Within DFT (PBEsol), K2TeO2F4 (space group I4/m) is found to have a computed band gap of 3.44 eV.
LaYScAlO₆ (space group R3, rhombohedral) (-1.5% [11-20] uniaxial strain, lateral dimensions fixed) was studied in DFT (PBEsol), where its computed min. direct gap equals 4.448 eV.
Within M06-SX, SnPb₂Si₁₃ (space group P-42m, tetragonal) (biaxially strained by +2.4% in the (001) plane, cell otherwise fixed) is found to have a computed min. direct gap of 0.297 eV.
Within DFT (r2SCAN), NbRuCoAl (space group F-43m, cubic) is found to have a Debye temperature Θ_D from the average sound velocity of 471.4 K.
Within SevenNet-l3i5 (machine-learned potential), Cs₂AuIrCl₆ (space group Fm-3m, cubic) is found to have an elastic stiffness c11 of 7.84 GPa, an elastic stiffness c12 of 36.55 GPa and an elastic stiffness c44 of 8.40 GPa.
FeB-type ZrGe was studied in DFT (r2SCAN), where its heat of formation equals -0.88 eV per atom.
Within r2SCAN+rVV10, C₆H₂₃N₃NiO₇Te (space group P-1, triclinic) is found to have a heat of formation of -0.54 eV per atom.
Within evGW0@r2SCAN, In₂SnF₄ (space group I4/mmm, tetragonal) (in the In₂PbF₄ lattice) is found to have a computed min. direct gap of 3.546 eV and a median optical excitation energy of 5.542 eV.
Within hybrid DFT (HSE06), corundum-type In₂O₃ (space group R-3c, rhombohedral) (uniaxial [1-100] strain of -1.5%) is found to have a mean atomic volume of 12.7 Å^3/atom. As measured, unstrained In2O3 (R-3c) has a volume of 12.61 Å³/atom (diffraction).
Within DFT (r2SCAN), MgZrTe₂ (space group P6₃/mmc, hexagonal) is found to have a mean atomic volume of 25.3 Å^3/atom.
La₂Ir₃Pd₄ (space group Fmmm, orthorhombic) was studied in DFT (r2SCAN), where its mean atomic volume equals 18.6 Å^3/atom.
TiMoCo₃Pt₃ (space group P-4m2, tetragonal) (under biaxial strain of -0.75% in the (001) plane) was studied in DFT (PBEsol), where its cell parameter a equals 3.709 Å, its lattice constant c equals 7.642 Å, its density equals 14.31 g/cm^3, its average nearest-neighbor distance equals 2.611 Å, its shortest bond length from Pt to its first coordination sphere equals 2.598 Å and its longest Pt bond length in the first coordination shell equals 2.728 Å.
Within DFT (r2SCAN), SrV2MoO8 (space group C2/m) (-2.25% biaxial strain in the (010) plane) is found to have a computed band gap of 0.00 eV.
LuTa₃O₉ (space group Pnma, orthorhombic) was studied in DFT (r2SCAN), where its lowest Γ-point phonon frequency excluding acoustic modes (imaginary reported as negative) equals 41.54 1/cm, its relative permittivity ε_r (electronic contribution, averaged over directions) equals 5.120 and its mean long-wavelength refractive index equals 2.263.
Within DFT (LDA), AlB3N4 (space group Amm2) (remark: doubtful) is found to have a conduction-band effective mass of 0.64 m0.
Within GW (G0W0@PBEsol), rutile SnO2 (space group P42/mnm) is found to have a computed band gap of 2.43 eV. In the lab, SnO2 (P42/mnm) shows a band gap of 3.6 eV (bulk).